Computed values

Within MS2, the (001) surface of rock-salt MgS in Fm-3m (5.2 Å film) (remark: doubtful: it includes the strain energy of another functional's geometry) is found to have a surface energy of 0.43 J/m².
Within LDA, a two-dimensional structure of ordered Sb2S1.5Se1.5 in Pm (2L) is found to have an electron affinity of 4.35 eV.
Within PBEsol, a neutral Te_Bi center in a sheet of GeBi2Te4 (+1% in-plane biaxial strain, 28-atom supercell) is found to have a work function of 4.41 eV.
Within PBE, the (11-20) face of wurtzite AgBr in P6_3mc (4.4 Å thick) is found to have an ionization potential of 5.83 eV. In experiments on AgBr (Fm-3m), the ionisation energy is 6 eV (photoemission threshold).
A neutral P_N center (site 2 of 3) in Al2Ga2N3P in P3m1 (32-atom host supercell) was studied in PBEsol, where its mean outward shift of the defect site's first shell of neighbours equals 0.237 Å and its largest shift of a host atom equals 0.377 Å.
A neutral V_Al center in AlNbHfC in P-3m1 (32-atom host supercell) was studied in r2SCAN, where its mean outward shift of the defect site's first shell of neighbours equals -0.009 Å and its largest shift of a host atom equals 0.090 Å.
Within PBE, a (010)-oriented film of PtGe (thickness ≈ 7 Å, Pd substituted for the outermost Pt) is found to have a work function of 4.59 eV.
A Sn_Nb center in NbBiLi2O6 in R-3 (1 out of 4) was studied in PBE, where its lattice constant a equals 5.291 Å, its lattice constant c equals 14.48 Å, its mean distance from the doped site to its 6 nearest neighbours equals 2.083 Å and its change in volume per atom equals 0.948 %.
Within PBE+D3(BJ), an Au_Cu center in CuAl in P6_3/mmc (25% Au doping) is found to have a density of states within about 0.4 eV of the Fermi level of 0.256 states/eV per atom.
Within LDA, a two-dimensional structure of ScSbSe2Te in R3m (3L) (remark: doubtful) is found to have a work function of 3.90 eV.
The (10-10) face of InSc2N3 in P-3m1 (8.4 Å thick) was studied in SevenNet-0 (machine-learned potential), where its surface energy equals 2.17 J/m².
A two-dimensional structure of CdI2 in R3m (1L) was studied in PBE+D3(BJ), where its mean electron mass equals 0.47 electron masses.
The (11-20) surface of CuPt-ordered GaAlAs2 in R3m (8.1 Å film) was studied in PET-OMAD-S (machine-learned potential), where its surface energy equals 0.71 J/m².
Within PBE, NbTiSi4 in F222 is found to have a lattice constant a of 4.827 Å, a lattice constant b of 8.347 Å, a lattice constant c of 8.633 Å, a density of 4.834 g/cm³, a mean distance to the nearest neighbour of 2.552 Å and a shortest distance between two atoms of 2.534 Å.
The (001) surface of CuZnS4 in P21/c (5.9 Å film) was studied in PBE, where its surface energy equals 0.14 J/m².
Within vdW-DF-cx, an O_N center in a sheet of Y2BNBr2 (1 out of 4) is found to have a work function of 4.38 eV.
Within MACE-MPA-0 (machine-learned potential), a neutral Pd interstitial in Y2Pd2Pb in P4/mbm (30-atom cell, from the pure elements) is found to have a defect formation energy of 0.47 eV.
Within PBEsol, a neutral O_i center in NbTaLi2O6 in R3 (40-atom host supercell) is found to have a largest shift of a host atom of 0.784 Å.
Within PBEsol, the (010) face of ordered In0.5Ga0.5Sb in Cm (5.7 Å thick) is found to have a density of states within about 0.2 eV of the Fermi level of 0.367 states/eV per atom.
Within LDA, the (10-10) face of ordered Zr0.5Ti0.5N in R-3m (3.6 Å thick) is found to have a work function of 3.28 eV.
Within WC, GaB3Sb2P2 in Cmm2 is found to have a theoretical band gap of 0.00 eV.
A neutral N vacancy (site 3 of 5) in Ga4Al2N5P in P3m1 (36-atom cell, from the pure elements) was studied in r2SCAN, where its defect formation energy equals 3.53 eV.
Within PBEsol, AlGa3In2As6 in P3m1 is found to have a theoretical gap between filled and empty levels of 0.000 eV.
The (100) surface of RuB2 in Pmmn (8.5 Å film) was studied in PBEsol, where its work function equals 5.14 eV.
Within SevenNet-l3i5 (machine-learned potential), a P_Se center in Ge3SSeTe in Cm (1 out of 4) is found to have a substitution energy of 0.76 eV.
YbH2 in Pnma was studied in PET-OMat-S (machine-learned potential), where its volume equals 10.3 Å³ per atom. In the lab, it shows a volume of 11.78 Å³/atom (diffraction).
Within HSE06@PBE, the (100) face of GaRbF4 in I-4m2 (7.4 Å thick) is found to have a theoretical band gap of 7.45 eV.
Within vdW-DF2, a (10-10)-oriented film of Sr (thickness ≈ 7 Å, La substituted for the outermost Sr) is found to have a density of states within about 0.2 eV of the Fermi level of 2.462 states/eV per atom.
SnSi2 in I-4m2 was studied in r2SCAN, where its lattice constant a equals 4.103 Å and its lattice constant c equals 17.54 Å.
Within PBE, the (100) face of low cristobalite (SiO2) (7.6 Å thick) is found to have an electron affinity of 2.30 eV. Experiment gives SiO2 (phase not stated) an electron affinity of 0.9 eV.
The (100) face of ZnYAsO in P4/nmm (7.9 Å thick) was studied in HSE06@PBE, where its theoretical band gap equals 1.61 eV. Experimentally, bulk ZnYAsO (P4/nmm) has a band gap of 1.9 eV (optical).
Within SevenNet-l3i5+D3(BJ) (machine-learned potential), ordered Mg0.25Cd0.75O in P-43m is found to have an energy of formation of -1.42 eV per atom.